Within MN12-L, hexagonal RuNi2Cu in P-6m2 (biaxial ε∥ = -0.5%, (11-20) plane) is found to have a DOS near EF (about ±0.2 eV) of 0.871 states/eV per atom and a mean magnitude of the group velocity on the Fermi surface of 3.872 10⁵ m/s.
Within DFT (LDA), rhombohedral MgSnSe2 in R-3m (P = 2 GPa) (remark: doubtful: the gap is so narrow that the bands may be crossed or inverted) is found to have a calculated minimum vertical band gap of 0.138 eV.
When TiCu2Al (Fm-3m) is measured, the volume is 13.66 Å³/atom (diffraction). Within DFT (PBEsol), tetragonal TiCu2Al in P4/mmm is found to have a volume per atom of 13.5 Å³/atom.
Within DFT (r2SCAN), tetragonal Y2NBi in P4/nmm (biaxial ε∥ = +2%, (110) plane) (remark: without LO-TO splitting) is found to have a highest-frequency Γ mode without LO–TO splitting of 492 1/cm.
rhombohedral Be3MgS2Se2 in R3m was studied in LAK (remark: doubtful: it includes the strain energy of another functional's geometry), where its formation energy from the elements equals -1.05 eV atom⁻¹.
triclinic ordered Mo0.75W0.25O3 in P1 (biaxial ε∥ = +3%, (001) plane) was studied in hybrid DFT (HSE06), where its calculated minimum vertical band gap equals 2.828 eV, its energy relative to the unstrained structure equals -0.591 meV/atom and its average in-plane stress (σxx + σyy)/2 (tensile > 0) equals -1.722 GPa.
Within B1WC, Bi2InO4F in C2/m is found to have a calculated bandgap of 3.37 eV.
tetragonal SnSi2 in I-4m2 (biaxial ε∥ = +2%, (001) plane) was studied in DFT (LDA), where its volume per atom equals 24.7 Å³/atom.